First-principles data

When ZnAl2SnN4 (Pm) is calculated with HSE (remark: without LO-TO splitting), the highest-frequency Γ mode without LO–TO splitting is 761 cm⁻¹.
When tetragonal rutile SnO2 (sheared by +1.2% between the [001] and [110] axes) is calculated with r²SCAN (remark: without LO-TO splitting), the highest-frequency Γ mode without LO–TO splitting is 764 cm⁻¹. Experiment gives unstrained SnO2 (rutile, P42/mnm) a highest zone-centre phonon of 777 cm⁻¹ (single crystal, B2g mode).
When kesterite Cu2ZnGeS4 (I-4) (-1.5% biaxial strain in the (110) plane) is calculated with HSE (remark: without LO-TO splitting), the highest-frequency Γ mode without LO–TO splitting is 391 cm⁻¹.
We ran PET-OMat-S (machine-learned potential) on MnAu2Ga (Fm-3m) (remark: without LO-TO splitting) and found that its highest-frequency Γ mode without LO–TO splitting is 157 cm⁻¹.
We ran HSE on FeRh2In (P4/mmm) (at p = 3 GPa) (remark: without LO-TO splitting) and found that its highest-frequency Γ mode without LO–TO splitting is 265 cm⁻¹.
When NiPtBi2 (P-3m1) is calculated with r²SCAN (remark: without LO-TO splitting), the highest-frequency Γ mode without LO–TO splitting is 202 cm⁻¹.
We ran r²SCAN on InGa6As5Sb2 (Imm2) (biaxial ε_∥ = -1%, (001) plane) (remark: without LO-TO splitting) and found that its highest-frequency Γ mode without LO–TO splitting is 270 cm⁻¹.
We ran HISS+SOC on BaW2O6 (C2/m) (remark: without LO-TO splitting) and found that its highest-frequency Γ mode without LO–TO splitting is 814 cm⁻¹.
When ordered Hf0.5Ti0.5Ru (Fm-3m) (biaxial ε_∥ = +1.2%, (001) plane) is calculated with r²SCAN (remark: without LO-TO splitting), the highest-frequency Γ mode without LO–TO splitting is 237 cm⁻¹.
We ran r²SCAN on Sr2SeTe (P4/mmm) (remark: without LO-TO splitting) and found that its highest-frequency Γ mode without LO–TO splitting is 152 cm⁻¹.
We ran r²SCAN on PbMg3SeTe3 (Pmm2) (remark: without LO-TO splitting) and found that its highest-frequency Γ mode without LO–TO splitting is 270 cm⁻¹.
When ordered Sr0.5Ca0.5Sb2 (P-1) (biaxial ε_∥ = -1%, (001) plane) is calculated with PET-OMat-S (machine-learned potential) (remark: without LO-TO splitting), the highest-frequency Γ mode without LO–TO splitting is 163 cm⁻¹.
When La3SnO (Pm-3m) is calculated with GGA-PBEsol (remark: without LO-TO splitting), the highest-frequency Γ mode without LO–TO splitting is 363 cm⁻¹.
When H4NiO2Br2 (C2/m) is calculated with r²SCAN (remark: without LO-TO splitting), the highest-frequency Γ mode without LO–TO splitting is 3638 cm⁻¹.
We ran PET-OMat-S (machine-learned potential) on HfNb5 (Cmmm) (with the lattice vectors of TaNb5) (remark: without LO-TO splitting) and found that its highest-frequency Γ mode without LO–TO splitting is 190 cm⁻¹.
When post-perovskite MgSiO3 is calculated with r²SCAN (remark: without LO-TO splitting), the highest-frequency Γ mode without LO–TO splitting is 828 cm⁻¹. When MgSiO3 (R-3) is measured, the highest zone-centre phonon is 802 cm⁻¹ (powder, 293 K, Raman spectroscopy).